DFT results

| compound | symmetry | system | experiment | theory | remark | result |
|---|---|---|---|---|---|---|
| lithium hexafluorohafnate | P-31m | - | - | PET-OMAD-S (machine-learned potential) | - | C44 45.50 GPa; Poisson's ratio (Voigt–Reuss–Hill average) 0.240; v_L (polycrystal) 4.602 km/s; transverse elastic wave velocity in the polycrystal 2.691 km/s; Θ_D (elastic) 400.4 K |
| C10H4F2O2S | Pnma | at 3 GPa | - | LDA | - | hole effective mass m_h* harmonically averaged over directions 5.028 m_e |
| AGS | R3m | - | - | LDA | - | hole effective mass m_h* harmonically averaged over directions 0.575 m_e |
| Ta3Mn8Mg | P3m1 | fixed Ta3Mn8Zn cell | - | r2SCAN | - | average DOS within approximately ±0.4 eV of the Fermi level 0.859 states/eV per atom; near-E_F spin polarization 22.46 %; largest local magnetic moment (spin contribution) 1.896 μ_B |
| Sn2Cd2SeTe3 | P3m1 | - | - | r2SCAN+rVV10 | doubtful: this method may have relaxed the cell to another structure than the given one | formation enthalpy -0.2 eV/atom |
| AgZnTe2 | I-42d | - | - | PET-OMat-S (machine-learned potential) | - | lowest zone-center optical phonon frequency (negative if imaginary) 37.23 cm⁻¹ |
| C2H5N3O3 | Cc | under an applied pressure of 3 GPa | C2H5N3O3 (Cc) at ambient pressure: volume 8.42 Å³/atom (77 K, diffraction) | r2SCAN+D3(BJ) | - | volume per atom 7 Å3/atom |
| LaNiCoSn2 | P4/nmm | - | - | r2SCAN | - | volume per atom 20 Å3/atom |
| Ag3Sn2 | C2/m | - | - | MACE-MPA-0 (machine-learned potential) | doubtful; without LO-TO splitting | highest phonon wavenumber at q = 0 (without LO–TO splitting) 162 cm⁻¹ |
| Sc3Zn | Pm-3m | - | - | PBEsol | - | volume per atom 20 Å3/atom |
| Cr2Au3Cu | P4/mmm | on the lattice of Cr2Co3Cu | - | PBEsol+DMFT | - | theoretical bandgap 0.0 eV |
| SrAlGeH | P3m1 | +2% biaxial strain in the (10-10) plane | unstrained SrAlGeH (P3m1): highest zone-centre phonon 1250 cm⁻¹ (powder, infrared and inelastic neutron scattering) | SevenNet-0 (machine-learned potential) | without LO-TO splitting | highest phonon wavenumber at q = 0 (without LO–TO splitting) 987 cm⁻¹ |